HfSiO4 (F-43m), -1.6% biaxial strain in the (001) plane
functional: SevenNet-l3i5 (machine-learned potential)
volume per atom: 23 Å3/atom
experiment: unstrained HfSiO4 (I41/amd): volume 10.73 Å³/atom (diffraction)

rhombohedral BiAlO₃ (#161)
functional: PET-OMat-S (machine-learned potential)
volume per atom: 11 Å3/atom

ordered PdGe₀.₂₅Si₀.₇₅ (#146)
functional: DFT (LDA)
theoretical VBM–CBM gap: 0.0 eV

BaAl₂ZrO₆ (#155)
functional: RPBE
effective mass of electrons: 0.91 mₑ

TiCo6Ge3Si3 (P3m1), -3% biaxial strain in the (0001) plane
functional: DFT (r2SCAN)
mean density of states in a window of roughly ±0.4 eV centred on EF: 0.586 states/eV per atom
spin polarisation in the vicinity of the Fermi level: 0.67 %
maximum spin magnetic moment on a single atom: 0.605 μ_B

ordered Cd₀.₅Zn₀.₅SnO₃ (#146)
functional: PBE+D3(BJ)
theoretical minimum direct energy gap: 1.437 eV

In2GaP3 (P3m1)
functional: DFT-PBE
bulk modulus K: 63 GPa

ordered SrZr₀.₅Ti₀.₅O₃ (#225)
functional: SCAN
effective mass of electrons: 0.66 mₑ

ordered NaCl₀.₅Br₀.₅ (#166), +2% biaxial (101̄0) strain at constant perpendicular cell length
functional: DFT-PBE
remark: without LO-TO splitting
ω_max(Γ): 192 1/cm

KNa₃MnO₄ (#2)
functional: DFT (r2SCAN)
theoretical band gap on the k-point mesh, which may exceed the true gap (0 if below 0.1 eV): 0.96 eV

Li₂BiNbO₆ (#38), uniaxial [010] strain of +1.5%
functional: DFT-PBE
volume per atom: 15 Å3/atom

KLaRuO₄ (#107)
functional: SevenNet-0 (machine-learned potential)
volume per atom: 14 Å3/atom

MgPbTi₂O₆ (#107)
functional: PBE+U
volume per atom: 14 Å3/atom

ordered Hf₀.₅Zr₀.₅O₂ (#4)
functional: DFT-PBEsol
shortest Zr–neighbor distance in the first coordination shell: 2.038 Å
longest Zr bond length in the first coordination shell: 2.248 Å

Co₂IrSi₆ (#139), keeping the Co₂NiSi₆ lattice
functional: DFT-PBE
mean density of states in a window of roughly ±0.2 eV centred on EF: 0.292 states/eV per atom

ordered InTe₀.₂₅Se₀.₆₂₅S₀.₁₂₅, sheet, +1.5% in-plane uniaxial strain perpendicular to the shortest lattice vector
functional: DFT-PBEsol
resulting in-plane strain in the transverse direction: -0.397 %

R8 Ge, +1% (0001) biaxial strain
functional: PET-OMAD-S (machine-learned potential)
energy relative to the unstrained structure: 1.502 meV per atom
average in-plane stress (σxx + σyy)/2 (tensile > 0): 1.173 GPa

LaYS₃ (#156), +3.6% axial strain along [0001] at fixed cross-section
functional: DFT-PBE
remark: doubtful
static dielectric constant ε0: 24

AuInS3 (C2/c)
functional: DFT-PBEsol
In-site bond length averaged over the 5 nearest neighbours: 2.650 Å

TiWO₄ (#7)
functional: DFT-PBEsol
remark: doubtful: it includes the strain energy of another functional's geometry
formation energy: -2.5 eV atom⁻¹

AlBN₂ (#25)
functional: HSE06@PBE
theoretical VBM–CBM gap: 4.0 eV

Co₂GeS₂Se (#4)
functional: PET-OMat-S (machine-learned potential)
modulus of rigidity (Hill average): 84.03 GPa
Young's modulus E in the Hill approximation: 206.8 GPa

Ga10P8SbAs (Pm)
functional: DFT-PBE
remark: doubtful: the gap is so narrow that the bands may be inverted
effective mass of electrons: 0.07 mₑ

In2PAs (Pm)
functional: DFT-PBEsol
formation energy: -0.2 eV atom⁻¹

h-BN (#194), +1.5% (0001) biaxial strain
functional: DFT (LDA)
energy relative to the unstrained structure: 13.25 meV per atom
average in-plane stress (σxx + σyy)/2 (tensile > 0): 15.83 GPa

CSi₇ (#156), pressurized to 6 GPa
functional: GFN1-xTB (tight binding)
mean density of states in a window of roughly ±0.2 eV centred on EF: 0.058 states/eV per atom

BeGa₂O₄ (#11)
functional: WC
theoretical minimum direct energy gap: 2.743 eV

Cs₄TiSe₄ (#215)
functional: DFT (r2SCAN)
theoretical VBM–CBM gap: 2.5 eV

CdZnTe2 (P-4m2), -3% biaxial strain in the (001) plane
functional: DFT-PBE
remark: doubtful
static dielectric constant ε0: 12

ordered Ge₀.₅Si₂.₅N₄ (#6), uniaxial [001] strain of -1.5%
functional: GFN1-xTB (tight binding)
volume per atom: 11 Å3/atom

NbCr₆Ru₆B₈ (#175)
functional: DFT-PBE
maximum spin magnetic moment on a single atom: 0.680 μ_B

Sr₂LaNbO₆ (#123)
functional: DFT-PBE
formation energy: -2.7 eV atom⁻¹